Calculated properties

At the r²SCAN level, trigonal Mg₂TiIr₃ (101̄0) [P3̄m1] shows a surface energy of 2.34 J/m^2.
At the HSE level, triclinic Nd₂(C₄H₄O₄)₂(C₂O₄)·2H₂O [P1̄] (remark: 4f levels left out) shows a computed smallest valence-to-conduction band separation at the same k-point of 5.48 eV and a computed band gap with SOC of 5.48 eV.
At the r²SCAN level, trigonal Ba₂CaO₃ [P3̄m1] shows a ρ of 5.39 g/cm^3, a decomposition energy (negative if stable) of 89 meV/atom and an E_coh of 5.27 eV/atom.
At the r²SCAN level, cubic ZrNi₄In (1 1 0) [F4̄3m] shows a vacuum work function of 4.27 eV.
At the HSE06 with spin-orbit coupling where it matters, over all directions level, tetragonal Ba₃Hf₂O₇ [I4/mmm] shows an electron effective mass of 0.67 m0.
According to r²SCAN+rVV10, Hg24Cd7TiSe32 [Cm] has a ρ of 7.35 g/cm^3, a decomposition energy (negative if stable) of 48 meV/atom, an E_coh of 2.21 eV/atom and a DOS at EF of 0.10 per eV per atom.
According to r²SCAN+rVV10, the (110) surface of Ag2GeTe2Se [Cmc21] has a surface energy of 0.32 J/m^2.
At the r²SCAN level, a neutral nickel-site vacancy in cubic UNi₄Pt [F4̄3m] shows a net magnetic moment of the vacancy supercell relative to the pristine supercell of -0.44 Bohr magnetons.
According to r²SCAN, Y2BiO2 [I4/mmm] has a shear elastic modulus of 36 GPa and a tensile modulus of 93 GPa.
At the r²SCAN+rVV10 level, tetragonal AgAl₅Te₈ [P4̄2m] shows an ε_static (point-charge screening) of 9.5.
At the r²SCAN level, rhombohedral Ba₃W₂O₉ (101̄4) [R3̄c] shows a surface energy of 0.61 J/m^2.
According to r²SCAN+rVV10, rhombohedral zinc carbodiimide (ZnCN₂) [R3̄m] has a mean atomic volume of 10.5 Å3/atom. Measurements on ZnCN2 (I-42d) find a volume of 13.16 Å³/atom (293 K, diffraction).